{"formula": "ordered YSc0.5In0.5N2", "sg": "P2/m", "xc": "PBEsol", "calculated band gap [eV]": 0.71}
{"formula": "Al2SiO5", "sg": "Cmcm", "xc": "PBE", "calculated band gap [eV]": 5.45, "measured": "Al2SiO5 (Pnma): band gap 9.1 eV (single crystal, XPS valence edge plus core-level electron energy loss onset)"}